[hybrid DFT (HSE06)] Pd₃W (Pmmn, no. 59), (100) facet, thickness t = 6.8 Å (remark: doubtful: it includes the strain energy of another functional's geometry): surface energy per unit area = 2.07 J m⁻²
[DFT (PBEsol)] PdPtBa₄Br₂ (P2/m, no. 10): density of states within about 0.4 eV of the Fermi energy = 0.512 states/eV per atom
[r2SCAN+D3(BJ)+SOC] Ta₂Se (P4/nmm, no. 129), two-dimensional structure, 1 monolayer: WF = 3.67 eV
[DSH] CaSnO3 (R-3): calculated largest gap near E_F = 6.299 eV, calculated energy gap between occupied and unoccupied states = 6.299 eV [experiment: band gap = 4.4 eV (powder, optical absorption)]
[hybrid DFT (HSE06)] ZrSnBr₆ (R3̄, no. 148): calculated lowest direct band-gap energy E_dir = 2.735 eV
[PET-OMAD-S (machine-learned potential)] Zr2MoGe6 (C222): frequency of the lowest Γ-point optical mode (negative values denote imaginary frequencies) = 94.21 cm⁻¹
[DFT (r2SCAN)] MoNbSi (P6̄2m, no. 189), (101̄0) facet, thickness t = 17.9 Å: WF = 4.33 eV
[B3PW91] CoTeBr (Cm, no. 8): calculated largest gap near E_F = 2.024 eV, calculated energy gap between occupied and unoccupied states = 2.024 eV
[DFT (PBEsol)] BiY₄Te₃ (I4/mmm, no. 139): B_0 = 67 GPa
[DFT (LDA)] SnCu₂Te₃ (Imm2, no. 44), (100) facet, thickness t = 6.5 Å: density of states within about 0.2 eV of the Fermi energy = 0.432 states/eV per atom
[HSE12] Mo₄C₃ (R3m, no. 160), (112̄0) facet, thickness t = 7.5 Å (remark: doubtful: it includes the strain energy of another functional's geometry): surface energy per unit area = 2.79 J m⁻²
[r2SCAN+SOC] Nb6Mo5Rh (C2/m), neutral Nb vacancy (next to 6 Mo and 2 Rh), 24-atom cell, from the pure elements (remark: doubtful: it includes the strain energy of another functional's geometry): defect formation energy = 4.32 eV
[hybrid DFT (HSE06)] Sc₂Se₂Te (Immm, no. 71), (100) facet, thickness t = 7.8 Å: ionization potential = 5.31 eV
[DFT (r2SCAN)] InZn₂Au₂ (I4/mmm, no. 139), substitutional Pb on the In site (PbIn), site fraction 1/5: substitution energy = 0.02 eV
[DFT (LDA)] IrSnSe4 (C2/m), sheet, 4 layers: calculated band-gap energy = 0.00 eV
[SCAN+rVV10] Hg₂CuBS₄ (I4̄, no. 82), (100) facet, thickness t = 13.6 Å (remark: doubtful: it includes the strain energy of another functional's geometry): surface energy per unit area = 0.73 J m⁻²